DFT results

In2PO5 (P-1) ((001) biaxial strain, ε = -1%) was studied in DFT (PBEsol), where its mean atomic volume equals 12 Å^3/atom. Experimentally, unstrained In2PO5 (P-1) has a volume of 12.28 Å³/atom (diffraction). Within DFT-LDA, Zr5SiN8 (I-4) is found to have a mean atomic volume of 13 Å^3/atom. Within CHGNet 0.3.0 (machine-learned potential), AlGaIn2As4 (Pmm2) ((010) biaxial strain, ε = +2.4%) is found to have a mean atomic volume of 27 Å^3/atom. ZnLiInS2 (I-4m2) was studied in WC, where its mean atomic volume equals 20 Å^3/atom. Within PET-OMat-S (machine-learned potential), FeAsS (P21/c) ((100) biaxial strain, ε = -3%) is found to have a mean atomic volume of 14 Å^3/atom. In experiments on unstrained FeAsS (P21/c), the volume is 14.62 Å³/atom (diffraction). zinc-blende CdTe (F-43m) was studied in rev-vdW-DF2, where its mean atomic volume equals 36 Å^3/atom. In experiments on it, the volume is 34.01 Å³/atom (diffraction). GeO2 (C2221) ((001) biaxial strain, ε = -1%) was studied in PET-MAD-S 1.6 (machine-learned potential), where its mean atomic volume equals 16 Å^3/atom. Measurements on unstrained GeO2 (P42/mnm) find a volume of 9.21 Å³/atom (diffraction). Within DFT (PBEsol), Cr2CoO4 (Fd-3m) (remark: doubtful: a missing or small moment may come from starting with too little spin, or none) is found to have a mean atomic volume of 9 Å^3/atom. Measurements on Cr2CoO4 (Fd-3m) find a volume of 10.34 Å³/atom (diffraction).